Calculated properties

Au2Bi in Fd-3m by PBE+D3(BJ) -> calculated energy gap 0.00 eV [measured: band gap 0 eV (a metal, no gap)]
YSc2N3 in P-3m1, pressure: 6 GPa by DFT (PBE) -> calculated energy gap 0.00 eV
CaTl2Si2 in P4mm, in the CaIn2Si2 lattice by DFT (PBEsol) -> calculated energy gap 0.00 eV
V2O5 (vanadium pentoxide) in C2/m, in the Ta2O5 lattice by DFT (PBE) -> calculated energy gap 0.77 eV [measured: unstrained V2O5 (Pmmn): band gap 2.17 eV]
Al3As2Sb in Imm2 by HSE06 hybrid DFT -> calculated energy gap 1.83 eV
W3Mo in P2/m, uniaxially strained by +1.5% along [100], zero transverse strain by TPSS -> calculated energy gap 0.00 eV
GaBP2 in P3m1, +1% isotropic strain within the (0001) plane by DFT (PBE) -> calculated energy gap 0.43 eV
HfZrTi2Si4 in Pm by r2SCAN+rVV10 -> calculated energy gap 0.00 eV